Simulation summary

CdSiN2 [P3m1] was studied in SevenNet-l3i5 (machine-learned potential), where its c44 equals 44.28 GPa, its Voigt-Reuss-Hill Poisson ratio ν_VRH equals 0.322, its polycrystalline longitudinal elastic wave velocity vl equals 6.121 km/s, its vt (polycrystal) equals 3.135 km/s and its θD^el equals 452.5 K.

Sn2TiS3Se3 [P3m1] was studied in PBE+D3(BJ) (remark: doubtful), where its lattice parameter c equals 17.52 Å.

Within MACE-MPA-0 (machine-learned potential), W2GeSi3 [Amm2] (-1.5% biaxial strain in the (001) plane) is found to have a V/N of 13.6 A^3/atom.

Mo3WSe8 [Pmm2] (-2.4% biaxial strain parallel to (010)) was studied in rev-vdW-DF2, where its V/N equals 19.8 A^3/atom.

Within LAK, Cr2CdS4 thiospinel (spin-unpolarized) (remark: doubtful: it includes the strain energy of another functional's geometry) is found to have a total energy with respect to the ferromagnetically initialized calculation of 2589 meV per Cr atom.

Ba3ZrTi2O9 [P4mm] was studied in hybrid DFT (HSE06), where its calculated lowest direct bandgap equals 3.396 eV.

Within DFT-PBEsol, AlSc2Ga3PN5 [P3] (+4.5% biaxial strain parallel to (11-20)) is found to have a V/N of 14.0 A^3/atom.

Within PET-OMat-S (machine-learned potential), Zn2CdS3 [P3m1] (-0.8% biaxial strain parallel to (0001)) is found to have a V/N of 21.9 A^3/atom.

Within DFT (r2SCAN), wurtzite GeC [P63mc] (started as wurtzite) is found to have a ρ_calc of 5.893 g/cm^3, an average nearest-neighbour interatomic distance of 1.976 Å, a cell parameter a of 3.222 Å, a lattice parameter c of 5.305 Å and a minimum distance from Ge to any other atom of 1.976 Å.

B2 AuTi [Pm-3m] was studied in DFT-PBEsol, where its density of states within about 0.2 eV of the Fermi energy equals 1.420 states/eV per atom, its average band velocity magnitude at EF equals 2.726 10⁵ m/s, its spin polarization near the Fermi level equals 24.55 % and its highest spin magnetic moment among all atomic sites equals 0.513 μB. Experiment gives AuTi (Pmma) an ordered moment of 0.15 μB (for Ti, at 2 K, by neutron diffraction, on a polycrystal).

InTe [R3m] was studied in PBE+D3(BJ), where its V/N equals 35.2 A^3/atom. When InTe (Fm-3m) is measured, the volume is 29.22 Å³/atom (diffraction).

monoclinic MnSb2S4 [C2/m] (-0.75% biaxial strain in the (001) plane) was studied in HSEsol, where its highest spin magnetic moment among all atomic sites equals 4.455 μB.

Within DFT-PBEsol, V3HfO8 [Pm] (remark: doubtful) is found to have a highest spin magnetic moment among all atomic sites of 1.108 μB.

Within DFT-PBEsol, MnHfBa2O6 [P4/mmm] (same cell size and shape as Ba2TiMnO6) (remark: doubtful) is found to have a density of states within about 0.2 eV of the Fermi energy of 0.192 states/eV per atom and a spin polarization near the Fermi level of 99.28 %.

Within DFT-PBEsol, LiSbOSe [R3m] is found to have a conduction-band effective mass of 0.37 mₑ.

Dy2CoPtO6 [P21/c] was studied in PBE+U, where its cell parameter a equals 5.316 Å, its b lattice parameter equals 5.773 Å, its lattice parameter c equals 9.329 Å and its β angle of the conventional unit cell equals 124.6 degrees.

Within DFT-PBE, WSnO5 [Amm2] is found to have a V/N of 14.4 A^3/atom.

Fe2PdNi [P4/mmm] (+3% biaxial strain in the (001) plane, other dimensions held) was studied in vdW-DF-C09 (remark: doubtful), where its average band velocity magnitude at EF equals 4.473 10⁵ m/s.

Within r²SCAN+rVV10, Ga2TeSe [P63mc] (-1.5% biaxial strain in the (0001) plane) is found to have a lowest ω_opt(Γ) (< 0 if imaginary) of 17.17 cm⁻¹.

Within DFT (LDA), TiPbO3 [I4/mcm] is found to have a heat of formation of -2.68 eV per atom. In the lab, TiPbO3 (distorted CaTiO3 type, P4mm) shows a formation enthalpy of -286.5 kcal/mol (298 K).

Al2YLuO6 [P4/mmm] was studied in AM05, where its conduction-band effective mass equals 0.45 mₑ.

Cd3PbS4 [R3m] was studied in optB88-vdW, where its calculated band gap Eg equals 1.18 eV.

Within DFT (r2SCAN), Pb5GeSi2 [Cm] is found to have a V/N of 33.2 A^3/atom.

Within HSE06@PBE, AlNa3CSe [Ima2] (ε_biax = +2% in the (001) plane, all other strains zero) is found to have a calculated band gap Eg of 1.12 eV.